DFT results

crystal & symmetry & system & functional & remark & result & measured \\
\hline
AsAuS & Cm, #8 & - & r²SCAN+D3(BJ) & doubtful & mean density of states in a window of roughly ±0.2 eV centred on E$_{F}$ 0.385 states/eV per atom & - \\
Ta2Ge & I4/mcm & - & r2SCAN meta-GGA & without LO-TO splitting & ω$_{max}$(Γ) 298 1/cm & - \\
strontium zinc oxide & R$\bar{3}$m, #166 & -2.4% biaxial strain in the (0001) plane & SevenNet-0 (machine-learned potential) & - & volume per atom 19.0 A^3/atom & unstrained SrZnO2 (Pnma): volume = 13.90 Å³/atom (diffraction) \\
ZnTlF3 & Pm-3m & - & DFT (PBEsol) & - & volume per atom 13.9 A^3/atom & - \\
strontium scandate & Fd$\bar{3}$m, #227 & on the lattice of CaSc2O4 & HSE06 hybrid DFT & - & computed band-gap energy 5.37 eV & - \\
CdPb$_{3}$Se$_{3}$Te & R3m, #160 & - & GFN1-xTB (tight binding) & - & isotropic shear modulus μ (Hill approximation) 24.69 GPa; isotropic Young's modulus in the Voigt–Reuss–Hill (VRH) scheme 66.60 GPa; C11 104.4 GPa; C12 52.67 GPa; C13 62.19 GPa; C33 97.01 GPa & - \\
Li$_{2}$O$_{3}$Rb & Imm2, #44 & - & r2SCAN meta-GGA & - & ρ 2.907 g/cm^3; ⟨d$_{NN}$⟩ 1.859 Å; lattice parameter a 4.376 Å; lattice parameter b 13.33 Å; unit cell dimension c 5.770 Å; average distance d$_{avg}$ from Rb to the 6 nearest atoms 2.807 Å & - \\
CuGeZn$_{2}$ & Pmm2, #25 & - & DFT (PBEsol) & - & mean density of states in a window of roughly ±0.2 eV centred on E$_{F}$ 0.301 states/eV per atom; ⟨v$_{F}$⟩ 9.218 10⁵ m/s; direction-averaged ω$_{p}$ 8.014 eV; orientationally averaged ρλ figure of merit 8.494 10⁻¹⁶ Ω m² & - \\
Au$_{4}$BMg$_{2}$Sc$_{2}$ & I4/mmm, #139 & - & PET-OMat-S (machine-learned potential) & doubtful: the cell is unstable against strain in DFT & C11 93.35 GPa; C12 98.31 GPa; C13 71.96 GPa; C33 143.1 GPa; C44 12.45 GPa & - \\
BrILa$_{2}$S$_{2}$ & Pmm2, #25 & - & HSE06+BSE & doubtful & lowest direct exciton binding energy 0.692 eV; photon energy of the first optically allowed exciton resonance 3.304 eV; n at 589 nm including e–h interaction 2.266 & - \\
AlGaN$_{2}$ & P4/mmm, #123 & +3% uniaxial strain along [100], other dimensions held & N12 & - & E(ε) − E(0) 12.20 meV per atom; axial stress under uniaxial loading (tensile positive) 14.92 GPa & - \\
Cr$_{2}$NOSc$_{4}$Zr$_{2}$ & I4/mmm, #139 & - & PBEsol+SOC & - & net magnetization 0.55 Bohr magnetons per atom & - \\